ordered Ga$_{0.5}$Al$_{0.5}$P [P-4m2, No. 115] was studied in PET-OMat-S (machine-learned potential), where its κ$_l$,avg (300 K) equals 39.07 W/m·K, its lattice contribution to the thermal conductivity normal to the c axis at 300 K equals 44.36 W/m·K, its κ$_{ph}$ ∥ c at 300 K equals 28.50 W/m·K and its average lattice thermal conductivity of the isotopically pure crystal at 300 K equals 40.16 W/m·K.
Within DFT (r2SCAN), ordered Sr$_{0.75}$Ca$_{0.25}$F$_2$ [Pm-3m, No. 221] is found to have a κ$_l$,avg (300 K) of 5.433 W/m·K and an average lattice thermal conductivity of the isotopically pure crystal at 300 K of 5.441 W/m·K.
the beryllium zinc telluride BeZn$_3$Te$_4$ [P-43m, No. 215] was studied in DFT-PBEsol, where its κ$_l$,avg (300 K) equals 17.84 W/m·K and its average lattice thermal conductivity of the isotopically pure crystal at 300 K equals 18.70 W/m·K.
vacancy-ordered double perovskite Cs2PtCl6 (at 3 GPa) was studied in PET-OMat-S (machine-learned potential), where its κ$_l$,avg (300 K) equals 1.246 W/m·K and its average lattice thermal conductivity of the isotopically pure crystal at 300 K equals 1.264 W/m·K.
Within PET-MAD-S 1.6+D3(BJ) (machine-learned potential), Hg$_2$As$_3$Br [C2/c, No. 15] is found to have a κ$_l$,avg (300 K) of 1.254 W/m·K and an average lattice thermal conductivity of the isotopically pure crystal at 300 K of 1.256 W/m·K.
NaLi2LaBi2 [P-3m1] was studied in DFT (r2SCAN), where its κ$_l$,avg (300 K) equals 3.413 W/m·K, its lattice contribution to the thermal conductivity normal to the c axis at 300 K equals 3.895 W/m·K, its κ$_{ph}$ ∥ c at 300 K equals 2.450 W/m·K and its average lattice thermal conductivity of the isotopically pure crystal at 300 K equals 3.438 W/m·K.
Within DFT (r2SCAN), KAlSi [P-6m2] (remark: doubtful: two programs disagree under PBEsol) is found to have a κ$_l$,avg (300 K) of 9.531 W/m·K, a lattice contribution to the thermal conductivity normal to the c axis at 300 K of 12.88 W/m·K, a κ$_{ph}$ ∥ c at 300 K of 2.832 W/m·K and an average lattice thermal conductivity of the isotopically pure crystal at 300 K of 9.708 W/m·K.
Within DFT-PBEsol, Cd$_5$HgSTe$_5$ [P3m1, No. 156] (remark: doubtful) is found to have a κ$_l$,avg (300 K) of 1.739 W/m·K, a lattice contribution to the thermal conductivity normal to the c axis at 300 K of 1.910 W/m·K and an average lattice thermal conductivity of the isotopically pure crystal at 300 K of 1.752 W/m·K.
Within PET-MAD-S 1.6+D3(BJ) (machine-learned potential), ZB GaAs is found to have a κ$_l$,avg (300 K) of 39.70 W/m·K and an average lattice thermal conductivity of the isotopically pure crystal at 300 K of 40.60 W/m·K. Measurements on GaAs (F-43m) find a thermal conductivity of 0.46 W/(cm K) (300 K).
Ga$_3$P$_2$As [Pmm2, No. 25] was studied in PET-OMAD-S (machine-learned potential), where its κ$_l$,avg (300 K) equals 27.50 W/m·K and its average lattice thermal conductivity of the isotopically pure crystal at 300 K equals 28.09 W/m·K.
Within PET-OMAD-S (machine-learned potential), CaCdC$_2$N$_4$ [R-3m, No. 166] (periodic 1/1 multilayer) is found to have a κ$_l$,avg (300 K) of 3.652 W/m·K, a lattice contribution to the thermal conductivity normal to the c axis at 300 K of 4.379 W/m·K, a κ$_{ph}$ ∥ c at 300 K of 2.198 W/m·K and an average lattice thermal conductivity of the isotopically pure crystal at 300 K of 3.674 W/m·K.
In3GaBi4 [P-43m] was studied in DFT-PBEsol (remark: doubtful: two programs disagree under PBEsol; metallic, and in good metals electrons carry most of the heat; the lattice part leaves out scattering by electrons, so may be too high), where its κ$_l$,avg (300 K) equals 3.026 W/m·K and its average lattice thermal conductivity of the isotopically pure crystal at 300 K equals 3.028 W/m·K.
Within PET-OMat-S (machine-learned potential), the scandium zinc oxide Sc$_2$ZnO$_4$ [R3m, No. 160] (4 GPa) is found to have a κ$_l$,avg (300 K) of 6.949 W/m·K, a lattice contribution to the thermal conductivity normal to the c axis at 300 K of 8.240 W/m·K, a κ$_{ph}$ ∥ c at 300 K of 4.368 W/m·K and an average lattice thermal conductivity of the isotopically pure crystal at 300 K of 7.028 W/m·K.
chalcopyrite ZnSnP$_2$ [I-42d, No. 122] ((001)-plane biaxial strain: +2%) was studied in PET-OMat-S+D3(BJ) (machine-learned potential), where its κ$_l$,avg (300 K) equals 34.81 W/m·K, its lattice contribution to the thermal conductivity normal to the c axis at 300 K equals 34.83 W/m·K, its κ$_{ph}$ ∥ c at 300 K equals 34.76 W/m·K and its average lattice thermal conductivity of the isotopically pure crystal at 300 K equals 39.59 W/m·K. Measurements on unstrained ZnSnP2 (I-42d) find a thermal conductivity of 4.2 W/(m K) (polycrystal, 300 K, flash thermal diffusivity).
Within DFT (r2SCAN), ordered Ga$_{0.8}$Al$_{0.2}$N [I-4m2, No. 119] is found to have a κ$_l$,avg (300 K) of 116.9 W/m·K, a lattice contribution to the thermal conductivity normal to the c axis at 300 K of 135.6 W/m·K and an average lattice thermal conductivity of the isotopically pure crystal at 300 K of 132.4 W/m·K.
Within DFT (r2SCAN), the magnesium sulfide MgS [P4$_2$/mnm, No. 136] (6 GPa) is found to have a κ$_l$,avg (300 K) of 32.01 W/m·K and an average lattice thermal conductivity of the isotopically pure crystal at 300 K of 34.62 W/m·K.
Within DFT (r2SCAN), KNaMg2As2 [P4mm] is found to have a κ$_l$,avg (300 K) of 1.671 W/m·K, a lattice contribution to the thermal conductivity normal to the c axis at 300 K of 2.191 W/m·K, a κ$_{ph}$ ∥ c at 300 K of 0.630 W/m·K and an average lattice thermal conductivity of the isotopically pure crystal at 300 K of 1.711 W/m·K.
ordered Si$_{0.5}$Ge$_{0.5}$ [R3m, No. 160] was studied in PET-OMAD-S (machine-learned potential), where its κ$_l$,avg (300 K) equals 75.29 W/m·K, its lattice contribution to the thermal conductivity normal to the c axis at 300 K equals 82.40 W/m·K, its κ$_{ph}$ ∥ c at 300 K equals 61.07 W/m·K and its average lattice thermal conductivity of the isotopically pure crystal at 300 K equals 98.81 W/m·K.
the copper zinc lead sulfide Cu$_2$ZnPbS$_4$ [I-42m, No. 121] was studied in DFT-PBEsol (remark: doubtful), where its κ$_l$,avg (300 K) equals 7.919 W/m·K, its lattice contribution to the thermal conductivity normal to the c axis at 300 K equals 8.702 W/m·K and its average lattice thermal conductivity of the isotopically pure crystal at 300 K equals 8.015 W/m·K.
Within PET-OMAD-S+D3(BJ) (machine-learned potential), the magnesium zinc oxide MgZn$_2$O$_3$ [P3m1, No. 156] (15 GPa) is found to have a κ$_l$,avg (300 K) of 16.30 W/m·K, a lattice contribution to the thermal conductivity normal to the c axis at 300 K of 18.68 W/m·K, a κ$_{ph}$ ∥ c at 300 K of 11.53 W/m·K and an average lattice thermal conductivity of the isotopically pure crystal at 300 K of 16.90 W/m·K.
the gallium aluminum arsenide GaAl$_2$As$_3$ [P3m1, No. 156] ((11-20)-plane biaxial strain: +2.4%) was studied in PET-OMat-S (machine-learned potential), where its κ$_l$,avg (300 K) equals 29.74 W/m·K, its lattice contribution to the thermal conductivity normal to the c axis at 300 K equals 33.31 W/m·K, its κ$_{ph}$ ∥ c at 300 K equals 22.61 W/m·K and its average lattice thermal conductivity of the isotopically pure crystal at 300 K equals 30.08 W/m·K.
the strontium calcium oxide SrCa$_2$O$_3$ [P-3m1, No. 164] (6 GPa) was studied in PET-OMat-S (machine-learned potential), where its κ$_l$,avg (300 K) equals 11.20 W/m·K, its lattice contribution to the thermal conductivity normal to the c axis at 300 K equals 11.93 W/m·K, its κ$_{ph}$ ∥ c at 300 K equals 9.731 W/m·K and its average lattice thermal conductivity of the isotopically pure crystal at 300 K equals 11.34 W/m·K.
CaAgAsO4 [Cmcm] was studied in DFT (r2SCAN) (remark: doubtful), where its κ$_l$,avg (300 K) equals 3.022 W/m·K and its average lattice thermal conductivity of the isotopically pure crystal at 300 K equals 3.030 W/m·K.
Within DFT-PBEsol, zinc-blende ZnSe [F-43m, No. 216] is found to have a κ$_l$,avg (300 K) of 19.49 W/m·K and an average lattice thermal conductivity of the isotopically pure crystal at 300 K of 20.52 W/m·K. Measurements on ZnSe (F-43m) find a thermal conductivity of 18 W/(m K) (300 K, CVD material).
ordered Mg$_{0.5}$Zn$_{0.5}$O [P4/mmm, No. 123] (10 GPa) was studied in DFT (r2SCAN), where its κ$_l$,avg (300 K) equals 32.97 W/m·K, its lattice contribution to the thermal conductivity normal to the c axis at 300 K equals 33.71 W/m·K, its κ$_{ph}$ ∥ c at 300 K equals 31.48 W/m·K and its average lattice thermal conductivity of the isotopically pure crystal at 300 K equals 34.44 W/m·K.
Zn$_3$SeTe$_2$ [P-4m2, No. 115] was studied in PET-MAD-S 1.6 (machine-learned potential), where its κ$_l$,avg (300 K) equals 14.42 W/m·K, its lattice contribution to the thermal conductivity normal to the c axis at 300 K equals 15.54 W/m·K, its κ$_{ph}$ ∥ c at 300 K equals 12.18 W/m·K and its average lattice thermal conductivity of the isotopically pure crystal at 300 K equals 14.97 W/m·K.
ordered Ge$_{0.75}$Si$_{0.25}$ [R-3m, No. 166] was studied in PET-OMat-S (machine-learned potential), where its κ$_l$,avg (300 K) equals 36.76 W/m·K, its lattice contribution to the thermal conductivity normal to the c axis at 300 K equals 41.78 W/m·K, its κ$_{ph}$ ∥ c at 300 K equals 26.71 W/m·K and its average lattice thermal conductivity of the isotopically pure crystal at 300 K equals 40.94 W/m·K.
Within PET-MAD-S 1.6 (machine-learned potential), Zn$_6$Se$_5$S [P31m, No. 157] is found to have a κ$_l$,avg (300 K) of 14.44 W/m·K, a lattice contribution to the thermal conductivity normal to the c axis at 300 K of 14.53 W/m·K, a κ$_{ph}$ ∥ c at 300 K of 14.26 W/m·K and an average lattice thermal conductivity of the isotopically pure crystal at 300 K of 15.10 W/m·K.
Within PET-OMAD-S+D3(BJ) (machine-learned potential), 2H-WSe$_2$ is found to have a κ$_l$,avg (300 K) of 43.18 W/m·K, a lattice contribution to the thermal conductivity normal to the c axis at 300 K of 61.92 W/m·K, a κ$_{ph}$ ∥ c at 300 K of 5.703 W/m·K and an average lattice thermal conductivity of the isotopically pure crystal at 300 K of 47.53 W/m·K. In experiments on it, the thermal conductivity is 2 W/(m K) (along c, bulk) and the thermal conductivity is 40 W/(m K) (in the basal plane, 295 K, time-domain thermoreflectance).
the bismuth gallium oxide BiGaO$_3$ [R3c, No. 161] was studied in PET-MAD-S 1.6 (machine-learned potential), where its κ$_l$,avg (300 K) equals 4.143 W/m·K, its lattice contribution to the thermal conductivity normal to the c axis at 300 K equals 4.044 W/m·K, its κ$_{ph}$ ∥ c at 300 K equals 4.341 W/m·K and its average lattice thermal conductivity of the isotopically pure crystal at 300 K equals 4.146 W/m·K.
wurtzite BAs [P6$_3$mc, No. 186] (4 GPa) was studied in PET-OMAD-S+D3(BJ) (machine-learned potential), where its κ$_l$,avg (300 K) equals 600.2 W/m·K, its lattice contribution to the thermal conductivity normal to the c axis at 300 K equals 611.6 W/m·K, its κ$_{ph}$ ∥ c at 300 K equals 577.5 W/m·K and its average lattice thermal conductivity of the isotopically pure crystal at 300 K equals 644.0 W/m·K. Experimentally, BAs (zincblende, F-43m) has a thermal conductivity of 1000 W/(m K) (single crystal, grown by chemical vapor transport). Experimentally, BAs (zincblende, F-43m) at ambient pressure has a thermal conductivity of 11.4 W/(cm K) and a thermal conductivity of 1160 W/(m K) (single crystal, 298 K, natural boron, highest of many spots, time-domain thermoreflectance).
Within PET-OMat-S (machine-learned potential), InAl2N3 [I-4m2] (at 10 GPa) is found to have a κ$_l$,avg (300 K) of 104.3 W/m·K, a lattice contribution to the thermal conductivity normal to the c axis at 300 K of 128.4 W/m·K and an average lattice thermal conductivity of the isotopically pure crystal at 300 K of 105.1 W/m·K.